trigonal HfSSe (P3m1, trigonal), -1.5% (0001) biaxial strain by LDA (remark: without LO-TO splitting) => highest zone-center phonon frequency 313 cm⁻¹
cubic Rb2LiNiF6 (Fm-3m, cubic) by PBE+U => formation energy -2.67 eV per atom
hexagonal WMo3N4 (P-6m2, hexagonal), +1% uniaxial deformation along [1-100] by LDA => volume 9.8 Å³ per atom
monoclinic Ti2IrCu (P21/m, monoclinic) by LDA => density of states within about 0.2 eV of the Fermi level 0.895 states/eV per atom
Mg3P2 (Pn-3m), +1.5% biaxial strain in the (111) plane by SevenNet-0 (machine-learned potential) => lowest optical phonon at the zone centre (negative if imaginary) 74.87 cm⁻¹
NbCr (R-3m) by PBE => density of states within about 0.2 eV of the Fermi level 1.135 states/eV per atom, mean Fermi velocity 4.314 10⁵ m/s
rock salt lithium iodide, -2% (001) biaxial strain by PBEsol => lowest optical phonon at the zone centre (negative if imaginary) 128.6 cm⁻¹, mean electronic relative permittivity 4.431, long-wavelength refractive index (mean over directions) 2.105, birefringence (extraordinary less ordinary index) 0.007 [experiment: unstrained LiI (Fm-3m): electronic permittivity 3.8, refractive index 1.96 (298 K, Eu-activated)]
orthorhombic Sb3O7F (Cmmm, orthorhombic), +1% (010) biaxial strain by PET-OMat-S (machine-learned potential) => energy relative to the unstrained cell 3.300 meV/atom, mean in-plane stress, positive in tension 4.186 GPa
MgZnSi2O6 (Pmc21), on the lattice of MgZnGe2O6 by HSE06@PBE => calculated band gap 4.63 eV
orthorhombic W2TeO9 (Cmmm, orthorhombic), [100], [001] shear strain component = +4.5% by HSE06@PBE => calculated smallest direct gap 3.057 eV
tetragonal Sr2TiBiO6 (P4/mmm, tetragonal) by optB88-vdW => density of states within about 0.2 eV of the Fermi level 0.091 states/eV per atom
infinite-layer CaCuO2 by LDA => density of states within about 0.2 eV of the Fermi level 0.173 states/eV per atom, mean Fermi velocity 6.749 10⁵ m/s
trigonal Mn3Ni6InGa2 (P-3m1, trigonal), +2.4% (0001) biaxial strain by MACE-MPA-0 (machine-learned potential) => volume 13.3 Å³ per atom
monoclinic WMo4As4P (Cm, monoclinic), +1.6% (001) biaxial strain by LDA => volume 15.8 Å³ per atom
4H-silver, -0.75% uniaxial deformation along [1-100] by PBEsol (remark: without LO-TO splitting) => highest zone-center phonon frequency 179 cm⁻¹
rhombohedral Ti4CN3 (R-3m, rhombohedral), under biaxial strain of +3% in the (0001) plane, other dimensions fixed by CHGNet 0.3.0 (machine-learned potential) => energy relative to the unstrained cell 29.98 meV/atom, mean in-plane stress, positive in tension 14.69 GPa
KMgYN2 (P-4m2) by HSE06@PBE => calculated band gap 2.03 eV
BaPbS2 (R-3m), -2% uniaxial strain along [11-20] by PBEsol => mean electron effective mass 0.26 electron masses
L12 TiPd3 (Pm-3m, cubic) by PBEsol => formation energy -0.67 eV per atom [experiment: TiPd3 (P63/mmc): formation enthalpy -260 kJ/mol, or -0.674 eV per atom]
antifluorite lithium selenide by PBE (remark: without LO-TO splitting) => highest zone-center phonon frequency 340 cm⁻¹
orthorhombic ZrSiN2 (Pmmn, orthorhombic) by PBE => density of states within about 0.2 eV of the Fermi level 0.224 states/eV per atom
orthorhombic Gd3FeO6 (Cmc21, orthorhombic) by PBE+U => calculated gap between filled and empty bands at the mesh's k-points, which can be wider than the band gap (0 if under 0.1 eV) 2.93 eV
delafossite cuprous aluminate (R-3m, rhombohedral), +1.6% (0001) biaxial strain by WC => mean electron effective mass 0.64 electron masses
wurtzite GaN (P63mc) by PBEsol => hole mass (harmonic mean over directions) 0.372 m_e [experiment: hole mass 0.8 m_e (wurtzite)]